Computed values

When RhMn$_3$Ag$_2$ (space group Amm2) is calculated with DFT (PBEsol) (remark: not the ground state), the magnetic moment is 2.02 μB/atom.
When Mg$_2$Co$_2$Ga (space group Immm) is calculated with PBEsol+SOC, the magnetic moment is 0.21 μB/atom.
When Tl$_3$MnCl$_5$ (space group I4/mcm) is calculated with mTASK, the magnetic moment is 0.56 μB/atom.
When CaMnAs$_2$ (space group I4/mmm) (at 1.5 GPa) is calculated with DFT (PBEsol), the magnetic moment is 0.00 μB/atom.
We ran DFT (PBEsol) on Ce2Li2O2TeS (space group Imma) and found that its magnetic moment is 0.25 μB/atom.
When Ni2Mo3O8 (space group P63mc) (+2% biaxial strain in the (0001) plane, other dimensions held) is calculated with DFT (PBEsol) (remark: doubtful: this method may have relaxed the cell to another structure than the given one), the magnetic moment is 0.30 μB/atom.
When NaCr$_3$O$_6$ (space group Cc) is calculated with DFT (r2SCAN), the magnetic moment is 0.70 μB/atom.
We ran DFT (PBEsol) on CoNiPt6 (space group I4/mmm) and found that its magnetic moment is 0.59 μB/atom.
When NiPS3 (space group C2/m) (+3% uniaxial strain along [100]) is calculated with r²SCAN+rVV10, the magnetic moment is 0.00 μB/atom.
When inverse Heusler Fe$_2$CoGe is calculated with PBEsol+SOC, the magnetic moment is 1.25 μB/atom. In the lab, it shows a saturation moment per atom of 1.25 μB (polycrystal, 5 K, SQUID magnetometry at 5 T).
When VHf$_2$SeS$_5$ (space group Cm) (at 3 GPa) is calculated with rVV10+SOC, the magnetic moment is 0.12 μB/atom.
We ran PBEsol+SOC on EuSrTi$_2$O$_6$ (space group I$\bar{4}$2m) and found that its magnetic moment is 0.67 μB/atom.
We ran r²SCAN+rVV10 on Hf$_2$ZrVN$_4$ (space group Pmmm) (on the lattice of Hf2ZrTiN4) and found that its magnetic moment is 0.27 μB/atom.
We ran HSE06+D3(BJ) on NbVBr$_6$ (space group P$\bar{3}$1m) and found that its magnetic moment is 0.25 μB/atom.
We ran DFT (PBEsol) on MnFe$_2$SiGe (space group Pmm2) and found that its magnetic moment is 0.94 μB/atom.
We ran DFT (r2SCAN) on La$_2$Ni$_4$CoSi$_3$ (space group P$\bar{4}$m2) (+5.4% shear strain between [100] and [001]) and found that its magnetic moment is 0.23 μB/atom.